Calculations on the Be-Ti compound BeTi (Pm-3m) with WC yield a calculated energy band gap of 0.00 eV.
With DFT-LDA, we obtain for hexagonal CdS (+1.5% uniaxial strain along [1-100], other dimensions held) a calculated energy band gap of 0.83 eV. In experiments on unstrained CdS (P63mc), the band gap is 2.42 eV.
Calculations on Ba2SeSI2 (C2) with r2SCANh yield a calculated energy band gap of 1.94 eV.
Calculations on Sr2Ru4Si3Ge (Amm2) (at 10 GPa) with HSE yield a calculated energy band gap of 0.00 eV.
With DD-r2SCANH, we obtain for mercury fluoride (HgF2) (Pnma) a calculated energy band gap of 4.19 eV.
Calculations on the In-Pb compound InPb (P4/mmm) with PBEsol+SOC yield a calculated energy band gap of 0.00 eV. Experimentally, InPb (phase not stated) has a band gap of 0 eV (a metal, no gap).
Calculations on SnGeBi2S5 (R3m) with HSE (remark: doubtful: the gap is so narrow that the bands may be crossed or inverted) yield a calculated energy band gap of 0.12 eV.
Calculations on rhodium bismuth selenide (RhBiSe) (P213) (at 10 GPa) with HSE yield a calculated energy band gap of 0.78 eV.
Calculations on LaGeAl (P-6m2) with DFT-LDA yield a calculated energy band gap of 0.00 eV. Experimentally, LaGeAl (body-centred tetragonal, LaPtSi type, I41md) has a band gap of 0 eV (metallic, no gap).
Calculations on strontium titanium nitride (SrTiN2) (P4/nmm) with evGW0@r2SCAN yield a calculated energy band gap of 2.28 eV. Experiment gives it a band gap of 1.63 eV (polycrystal, optical absorption edge).
With HISS, we obtain for HgZn5S4Te2 (R3) a calculated energy band gap of 1.98 eV.
Calculations on strontium gold tin silicide (SrAuSn2Si) (I4mm) with HSE12s yield a calculated energy band gap of 0.00 eV.